Simulation summary

Co<sub>3</sub>Cu<sub>3</sub>Sn<sub>2</sub> in Pmm2, -0.75% [010] uniaxial strain
functional: GGA-PBEsol
density of electronic states g(E) within roughly 0.2 eV on either side of the Fermi level: 0.910 states/eV per atom
degree of spin polarisation around E<sub>F</sub>: -40.91 %
largest on-site spin moment: 0.947 μ_B
strain energy per atom: 0.396 meV per atom
longitudinal stress in uniaxial tension (+) or compression (−): -1.183 GPa

VPtTe<sub>4</sub> in P2/m
functional: PBE+D3(BJ)
density of electronic states g(E) within roughly 0.2 eV on either side of the Fermi level: 0.584 states/eV per atom
degree of spin polarisation around E<sub>F</sub>: 45.47 %
largest on-site spin moment: 1.611 μ_B

TaWGeSi<sub>3</sub> in Amm2
functional: GGA-PBEsol
density of electronic states g(E) within roughly 0.2 eV on either side of the Fermi level: 0.245 states/eV per atom

NaCl-type titanium monosulphide
functional: GGA-PBE
density of electronic states g(E) within roughly 0.2 eV on either side of the Fermi level: 1.043 states/eV per atom
Fermi-surface average of v<sub>F</sub>: 5.262 10⁵ m/s
total-energy difference E − E_R-3m: 135.5 meV per atom

HfC (hafnium(IV) carbide) in Fm-3m, with the lattice vectors of TaC
functional: GGA-PBEsol
density of electronic states g(E) within roughly 0.2 eV on either side of the Fermi level: 0.136 states/eV per atom
isotropic shear modulus μ (Hill approximation): 246.0 GPa
VRH Young's modulus: 609.8 GPa
second-order elastic constant C<sub>11</sub>: 853.4 GPa
second-order elastic constant C<sub>12</sub>: 158.3 GPa
second-order elastic constant C<sub>44</sub>: 194.6 GPa
expt.: unstrained HfC (B1 NaCl, Fm-3m): C12 = 114 GPa (298 K), C44 = 180 GPa (298 K); unstrained HfC (Fm-3m): Young's modulus = 424.4 GPa (298 K, density 11.94 g/cm3), C11 = 500 GPa; unstrained HfC (rock salt, Fm-3m): shear modulus = 179 GPa

NiSi<sub>2</sub> (nickel disilicide) in Fm-3m, -3% [001] uniaxial strain
functional: GGA-PBEsol
density of electronic states g(E) within roughly 0.2 eV on either side of the Fermi level: 0.294 states/eV per atom
Fermi-surface average of v<sub>F</sub>: 6.538 10⁵ m/s
strain energy per atom: 2.671 meV per atom
longitudinal stress in uniaxial tension (+) or compression (−): -2.283 GPa

CuSnO<sub>2</sub> in Imma, +2% (100) biaxial strain, out-of-plane dimension fixed
functional: GGA-PBEsol
density of electronic states g(E) within roughly 0.2 eV on either side of the Fermi level: 0.461 states/eV per atom
degree of spin polarisation around E<sub>F</sub>: 9.07 %
largest on-site spin moment: 0.210 μ_B
strain energy per atom: 3.894 meV per atom
mean in-plane normal stress in the tension-positive convention: 2.085 GPa

AlWN<sub>2</sub> in R-3m
functional: GGA-PBE
density of electronic states g(E) within roughly 0.2 eV on either side of the Fermi level: 0.248 states/eV per atom
Fermi-surface average of v<sub>F</sub>: 6.874 10⁵ m/s

GaAlAsBi in R3m, under biaxial strain of +1% in the (11-20) plane
functional: DFT-LDA
density of electronic states g(E) within roughly 0.2 eV on either side of the Fermi level: 0.069 states/eV per atom
strain energy per atom: 1.929 meV per atom
mean in-plane normal stress in the tension-positive convention: 1.102 GPa

ordered PtGe<sub>0.5</sub>Si<sub>0.5</sub> in Pmn2<sub>1</sub>
functional: GGA-PBEsol
density of electronic states g(E) within roughly 0.2 eV on either side of the Fermi level: 0.234 states/eV per atom

AlCu in P6<sub>3</sub>/mmc, with the lattice vectors of SnCu
functional: DFT-LDA
density of electronic states g(E) within roughly 0.2 eV on either side of the Fermi level: 0.533 states/eV per atom
Fermi-surface average of v<sub>F</sub>: 8.646 10⁵ m/s

S4 V1 W1 in P-6m2, hexagonal, +1% (0001) biaxial strain, out-of-plane dimension fixed
functional: PBE+D3(BJ)
density of electronic states g(E) within roughly 0.2 eV on either side of the Fermi level: 0.297 states/eV per atom
degree of spin polarisation around E<sub>F</sub>: -45.13 %
largest on-site spin moment: 0.648 μ_B

CaZn<sub>2</sub>Cu<sub>3</sub> in Cmmm, +1.5% [100] uniaxial strain
functional: r2SCAN meta-GGA
remark: doubtful: the k-mesh, or the interpolation on it, may be too coarse
density of electronic states g(E) within roughly 0.2 eV on either side of the Fermi level: 0.428 states/eV per atom

NbWS<sub>2</sub>Se<sub>2</sub>, ultrathin sheet
functional: DFT-LDA
density of electronic states g(E) within roughly 0.2 eV on either side of the Fermi level: 0.507 states/eV per atom

Ga<sub>3</sub>Ge<sub>2</sub> in P4/mbm
functional: MS2
density of electronic states g(E) within roughly 0.2 eV on either side of the Fermi level: 0.444 states/eV per atom

AuBiO<sub>2</sub> in P4mm, with the lattice vectors of AgBiO<sub>2</sub>
functional: optB88-vdW
remark: doubtful
density of electronic states g(E) within roughly 0.2 eV on either side of the Fermi level: 0.166 states/eV per atom

MnCoPt<sub>3</sub>Pd<sub>3</sub> in P-4m2, -3.6% [001] uniaxial strain
functional: WC
density of electronic states g(E) within roughly 0.2 eV on either side of the Fermi level: 1.237 states/eV per atom
degree of spin polarisation around E<sub>F</sub>: -29.44 %
largest on-site spin moment: 3.864 μ_B

BiCuCoSn in P3m1
functional: r2SCAN meta-GGA
density of electronic states g(E) within roughly 0.2 eV on either side of the Fermi level: 0.586 states/eV per atom
Fermi-surface average of v<sub>F</sub>: 5.151 10⁵ m/s

L12 NbCo<sub>3</sub>, under biaxial strain of -2% in the (001) plane
functional: SCAN
density of electronic states g(E) within roughly 0.2 eV on either side of the Fermi level: 0.706 states/eV per atom
Fermi-surface average of v<sub>F</sub>: 3.031 10⁵ m/s

CoNiGe<sub>2</sub> in Pmn2<sub>1</sub>, with the lattice vectors of CoNiSi<sub>2</sub>
functional: GGA-PBE
density of electronic states g(E) within roughly 0.2 eV on either side of the Fermi level: 0.358 states/eV per atom

AgCuSn in I4mm
functional: PW91
density of electronic states g(E) within roughly 0.2 eV on either side of the Fermi level: 0.281 states/eV per atom
Fermi-surface average of v<sub>F</sub>: 10.54 10⁵ m/s

Si<sub>2</sub>CGe in Cm, under biaxial strain of -2.4% in the (010) plane
functional: AM05
density of electronic states g(E) within roughly 0.2 eV on either side of the Fermi level: 0.112 states/eV per atom

MgH<sub>2</sub> (magnesium dihydride) in Fm-3m
functional: r2SCAN meta-GGA
density of electronic states g(E) within roughly 0.2 eV on either side of the Fermi level: 0.057 states/eV per atom
ΔE relative to the rutile structure: 113.1 meV per atom

La2MnCoSi2 in P-4m2, +1% biaxial strain in the (001) plane
functional: GGA-PBE
density of electronic states g(E) within roughly 0.2 eV on either side of the Fermi level: 0.905 states/eV per atom
degree of spin polarisation around E<sub>F</sub>: -26.72 %
largest on-site spin moment: 0.710 μ_B
strain energy per atom: 1.761 meV per atom
mean in-plane normal stress in the tension-positive convention: 1.474 GPa